DFT results

Calculations on triclinic Mn4Rh3Ga2 (space group P-1) with r²SCAN yield a modulus of rigidity (G) of 61 GPa and a Young's modulus (Y) of 160 GPa.
Calculations on brannerite-type ThTi2O6 with HSE06 yield a net spin moment of 0.00 Bohr magnetons per atom.
Calculations on hexagonal SmRh2Zn3 (space group P6/mmm) with r2SCAN+rVV10 yield an atomic volume of 16.6 Å^3/atom.
Calculations on orthorhombic AgAsS (space group Pnma) with r²SCAN yield a crystal density of 5.08 g/cc, a decomposition energy (negative if stable) of 17 meV per atom and an E_coh of 3.02 eV per atom.
Calculations on hexagonal Fe3Al2Ge(11-20) (space group P6_3/mmc) with r2SCAN+rVV10 yield a work function Φ of 3.94 eV.
With PBEsol, we obtain for tetragonal LaScSb (space group I4/mmm) a bulk modulus of 67 GPa.
With the study of adsorption in HSE06 (starting from r2SCAN's structures), we obtain for the (20-21) surface of LaNi6Si4 (space group P-6m2) an adsorption energy E_ads of H at the HSE06 level of -0.85 eV, an energy of adsorption of CO from the Heyd–Scuseria–Ernzerhof (HSE06) functional of -1.849 eV and a difference in adsorption energy (H minus CO) at the HSE06 level of 0.99 eV.
With r2SCAN+rVV10, we obtain for FeSi4P4 (space group P1) a net spin moment of 0.00 Bohr magnetons per atom.
Calculations on Cs4Ge3I10 (space group I4/mmm) with r2SCAN+rVV10 yield a net spin moment of 0.00 Bohr magnetons per atom.
Calculations on VTe7S8O32 (space group P1) with r²SCAN yield a crystal density of 3.99 g/cc, a decomposition energy (negative if stable) of 116 meV per atom and an E_coh of 3.95 eV per atom.
Calculations on the (310) surface of Pd6Si (space group Cmcm) with r²SCAN yield a work function Φ of 4.96 eV.
With HSE06, we obtain for PtTiO4 (space group I41md) a calculated minimum direct energy gap of 2.36 eV.
Calculations on cubic Nb3Mo13 (space group Pm-3m) with r²SCAN yield a net spin moment of 0.00 Bohr magnetons per atom.
With r2SCAN+rVV10, we obtain for AlTi2V2N3 (space group P63/mmc) a net spin moment of 0.00 Bohr magnetons per atom.
Calculations on Sr4Hg3Sb (space group I4/mmm) with r²SCAN yield an atomic volume of 31.9 Å^3/atom.
With r²SCAN, we obtain for tetragonal Ru3Os2ZnSi4(001) (space group P4/mmm) (remark: on the Os side of (001), next to Os) an activation barrier E_a for N2(ads) dissociation calculated with the r2SCAN functional of 0.98 eV, a r²SCAN co-adsorption energy of adjacent N2 fragments of -1.05 eV and a r2SCAN TS energy for N2 dissociation relative to the gas-phase molecule and clean surface of -0.258 eV.
Experiment gives AlAs (F-43m) a band gap of 2.16 eV. Calculations on zinc-blende AlAs (space group F-43m) with HSE06 yield a calculated VBM–CBM gap of 2.08 eV.
With r²SCAN, we obtain for the (100) surface of Nd4GeS3 (space group I4/mmm) a non-dissociative NH3 adsorption energy with the r2SCAN functional of -0.80 eV.
With the study of doping limits (r2SCAN+rVV10, against HSE06's band edges), we obtain for tetragonal CuCd2InS4 (space group I-42m) an n-type Fermi-level limit below E_C of 0.14 eV, a lowest Fermi level attainable by p-type doping, referenced to the VBM of 0.53 eV and a lower of the n-type and p-type doping limits of 0.14 eV.
Calculations on triclinic Y2Te5O13 (space group P-1) with r²SCAN yield a crystal density of 5.45 g/cc, a decomposition energy (negative if stable) of -3 meV per atom and an E_coh of 4.68 eV per atom.
With r²SCAN, we obtain for monoclinic La5Si3(001) (space group C2/m) a work function Φ of 2.40 eV.
With r²SCAN, we obtain for triclinic CaGe2O5 an E_b (hydrogenic donor) of 51.2 meV, an a_B* of a hydrogen-like donor of 12.4 Å and a static relative permittivity ε_r screening a point charge of 11.3.
Calculations on cubic Mn5Co3(411) (space group Im-3m) with r²SCAN yield an E_surf of 2.35 J/m2.
Calculations on orthorhombic ScRh4Si2(102) (space group Pnma) with r²SCAN yield an E_surf of 2.10 J/m2.
With r²SCAN, we obtain for hexagonal Mg3FeAl9Si5(10-12) (space group P-62m) (spin-restricted) a work function Φ of 3.69 eV.
Calculations on the (110) surface of Fe3GaAl2 (space group Pmmm) with r²SCAN yield an E_surf of 1.74 J/m2.
With r²SCAN, we obtain for hexagonal Zr5PdSb3(11-22) (space group P6_3/mcm) a work function Φ of 3.82 eV.
Calculations on the (0001) surface of ilmenite CdSnO3 (space group R-3) with r²SCAN yield an E_surf of 0.70 J/m2.
With the study of a defect (r2SCAN, against HSE06's band edges, with one trapped carrier's self-interaction removed), we obtain for gallium replacing silicon in tetragonal MgCdSi2P4 (space group I-4) an E_f(defect) at E_F = (E_V + E_C)/2 for the most favorable chemical potentials of 0.63 eV and a formation energy of the defect on its preferred site (Fermi level at midgap, most favourable chemical potentials) of 0.63 eV.
With r²SCAN, we obtain for garnet-type Sr3Y2Ge3O12 an atomic volume of 14.1 Å^3/atom.
Calculations on tetragonal SrEu4O5 (space group I4/m) with r²SCAN yield a modulus of rigidity (G) of 64 GPa and a Young's modulus (Y) of 160 GPa.
Calculations on RbCrUO6 (space group P21/c) with r2SCAN+U yield a heat of formation of -2.69 eV per atom.